DFT results

PET-OMAD-S (machine-learned potential) predicts that W3GeSi5 (#8) ((001) biaxial strain, ε = +3.6%) has a V/N of 14.4 Å^3/atom.

PBE predicts that TiNb2MoCo8 (P-4m2) (-2% biaxial strain in the (100) plane) has a c-axis length of 6.544 Å, a crystal density of 9.157 g cm⁻³, a mean distance to the closest neighbouring atom of 2.441 Å, a shortest Nb–X distance (X in the first shell) of 2.677 Å, a longest Nb bond length in the first coordination shell of 2.912 Å and a (100) out-of-plane strain of 1.575 %.

WC gives beta-silver aluminum oxide ((010) biaxial strain, ε = -2.4%) a calculated energy band gap of 0.70 eV. When unstrained AgAlO2 (Pna21) is measured, the band gap is 2.8 eV (powder).

revPBE predicts that a freestanding sheet of NbWS2Se2 (ε_biax = -1.6% in plane) (remark: doubtful) has an E_vac − EF of 5.27 eV.

SevenNet-l3i5 (machine-learned potential) predicts that delafossite copper indium oxide (#166) ((11-20) biaxial strain, ε = +1.6%) (remark: without LO-TO splitting) has a highest optical phonon frequency at Γ of 589 1/cm. In the lab, unstrained CuInO2 (3-layer polytype, R-3m) shows a highest zone-centre phonon of 678 cm⁻¹ (powder, Raman).

PBEsol predicts that MgZnSi2O6 (Cm) (+0.5% biaxial strain in the (100) plane) has a calculated energy band gap of 3.39 eV.

r2SCAN predicts that GeSiCSn (#25) has a longest C bond length in the first coordination shell of 1.907 Å.

PET-OMAD-S (machine-learned potential) gives Sc5InN6 (#164) an E_form of -1.71 eV atom⁻¹.

HSE06@PBE gives CaMg2Bi2 (P-3m1) a calculated energy band gap of 1.13 eV.

PBE predicts that neodymium monosulfide (NdS) (#225) ((001) biaxial strain, ε = +1%) has a V/N of 24.6 Å^3/atom. In experiments on unstrained NdS (Fm-3m), the volume is 23.33 Å³/atom (diffraction).

HSE06@PBE gives SrSnZr2O6 (#123) (4 GPa) a calculated minimum vertical band gap of 4.205 eV.

HSE06@PBE gives 6H-CdI2 (P-3m1) (-3% biaxial strain in the (0001) plane) a calculated energy band gap of 2.78 eV. Experimentally, unstrained CdI2 (phase not stated) has a band gap of 3.1 eV (bulk).

r2SCAN predicts that PdNi3SiGe3 (Pm) has a mean distance between the palladium site and the 10 closest atoms of 2.625 Å.

PBE gives AgI (F-43m) (remark: without LO-TO splitting) a highest optical phonon frequency at Γ of 90 1/cm. In the lab, AgI (P63mc) shows a highest zone-centre phonon of 112 cm⁻¹ (nanostructure, Raman scattering).

MACE-MPA-0 (machine-learned potential) gives MgZn2Se3 (#156) a V/N of 24.9 Å^3/atom.

LDA gives NiSc (#221) ((001) biaxial strain, ε = +3%) a frequency of the lowest Γ-point optical mode (negative values denote imaginary frequencies) of 183.4 1/cm.

PET-MAD-S 1.6 (machine-learned potential) predicts that SrPbHfTiO6 (#25) (uniaxial [100] strain of -3.6%) has a V/N of 13.2 Å^3/atom.

PBE+D3 predicts that TlInS3 (#160) has a calculated energy band gap of 0.00 eV.

LAK gives rock-salt yttrium monotelluride (#225) (remark: without LO-TO splitting) a highest optical phonon frequency at Γ of 162 1/cm.

PBEsol predicts that lutetium trifluoride (LuF3) (#165) has a unit-cell edge length a of 6.557 Å, a c-axis length of 6.755 Å, a crystal density of 9.188 g cm⁻³, a mean distance to the closest neighbouring atom of 2.222 Å, a shortest Lu–X distance (X in the first shell) of 2.189 Å and a longest Lu bond length in the first coordination shell of 2.387 Å. Measurements on LuF3 (Pnma) find a density of 8.3 g/cm³.

MACE-MPA-0 (machine-learned potential) gives LuYAl2O6 (#155) a frequency of the lowest Γ-point optical mode (negative values denote imaginary frequencies) of -48.25 1/cm.

LDA predicts that beta-cristobalite silicon dioxide (#122) (7.5 GPa) has a calculated minimum vertical band gap of 6.266 eV. In the lab, SiO2 (P42/mnm) at ambient pressure shows an optical gap of 8.75 eV (single crystal, 290 K, optical absorption threshold).

vdW-DF-cx gives B2 LuAu a V/N of 21.0 Å^3/atom. Experimentally, LuAu (Pm-3m) has a volume of 21.35 Å³/atom (diffraction).

PBEsol gives TiVO4 (Pc) (+3.38% shear strain between [001] and [010]) a mean distance to the closest neighbouring atom of 1.851 Å, a shortest Ti–X distance (X in the first shell) of 1.825 Å and a longest Ti bond length in the first coordination shell of 2.180 Å.

r2SCAN gives TiWO5 (#6) a shortest Ti–X distance (X in the first shell) of 1.860 Å and a longest Ti bond length in the first coordination shell of 2.139 Å.

PBEsol predicts that Al8P7As (#8) ((010) biaxial strain, ε = +2%) has a longest Al bond length in the first coordination shell of 2.665 Å and a (010) out-of-plane strain of -1.112 %.

PBEsol gives ZnGaAlO4 (#74) a calculated minimum vertical band gap of 3.200 eV.

LDA gives InGa3O6 (#8) (remark: doubtful) a harmonic average of the effective mass of holes over crystal directions of 3.810 m0.

PBE predicts that manganese metal (Mn) (#229) (remark: not the ground state) has a c12 of 247.0 GPa, a c44 of 146.3 GPa and a largest local magnetic moment (spin contribution) of 0.793 μ_B. In the lab, Mn (I-43m) shows an ordered moment of 0.6 μB (for Mn).

r2SCAN gives NiSi2 (I4/mcm) (+2.4% biaxial strain in the (001) plane) a V/N of 12.6 Å^3/atom. In experiments on unstrained NiSi2 (Fm-3m), the volume is 13.17 Å³/atom (diffraction).

HSE06@PBE gives a freestanding sheet of Bi2Ga2As3Br3 a calculated minimum vertical band gap of 1.309 eV.

r2SCAN predicts that SrCaZr2O6 (#123) has an electron band mass of 0.52 m0.